Computed values

crystal & symmetry & system & functional & remark & result & experimental value \\
\hline
HfZrPt2Pd4 & No. 123 & biaxially strained by +1.6% in the (110) plane & SCAN & doubtful: the average over energy may be far from the value at the Fermi level itself, and can even change the other way & average DOS within approximately ±0.2 eV of the Fermi level 0.208 states/eV per atom & - \\
C3H20N4Se10 & No. 42 & - & rVV10 & - & calculated minimum direct energy gap 1.094 eV & - \\
CuAl8 & No. 139 & - & DFT-r2SCAN & - & cell parameter a 8.387 Å; cell parameter along the c axis 3.932 Å; mass density 3.356 g/cm³; mean nearest-neighbor separation 2.745 Å & - \\
Ca3SnSe4 & No. 123 & - & MACE-MPA-0 (machine-learned potential) & - & bulk modulus B 47 GPa & - \\
delafossite CuInO2 & R-3m & -0.5% uniaxial strain along [1-100] & DFT (LDA) & - & E(ε) − E(0) 0.137 meV per atom; stress along the uniaxial loading direction (positive for tension) -0.656 GPa & - \\
SrMgSi & No. 62 & ε_[100] = -2%, uniaxial & DFT-HSE06 & - & V/N 24.9 A^3/atom & - \\
Ca2Pb2SbPAs2 & No. 1 & - & DFT-HSE06 & - & calculated energy gap 0.72 eV & - \\
Cu2Ag & No. 194 & - & DFT-r2SCAN & - & V/N 13.8 A^3/atom & - \\
CrZrN2 & No. 12 & ↑↑↓ & DFT-PBEsol & - & total magnetic moment per atom 0.21 μB per atom & - \\
GaN & No. 160 & - & DFT-r2SCAN & - & conduction-band effective mass 0.17 mₑ & GaN (wurtzite, P63mc): electron mass 0.23 m_e (infrared spectroscopy) \\
CuAu-ordered InGaP2 & P-4m2 & +2.4% biaxial strain in the (001) plane, other dimensions held & DFT-PBEsol & - & mh* (harmonic average over directions) 0.130 mₑ; E(ε) − E(0) 12.38 meV per atom; average in-plane stress (tensile positive) 3.572 GPa & - \\
MnFe5Ni2 & I4/mmm & - & MEAM (force field) & - & modulus of rigidity (Hill average) 63.60 GPa; polycrystalline Young's modulus (Hill) 169.7 GPa; elastic constant C11 209.5 GPa; elastic constant C12 156.1 GPa; elastic constant C13 150.5 GPa; elastic constant C33 199.5 GPa & - \\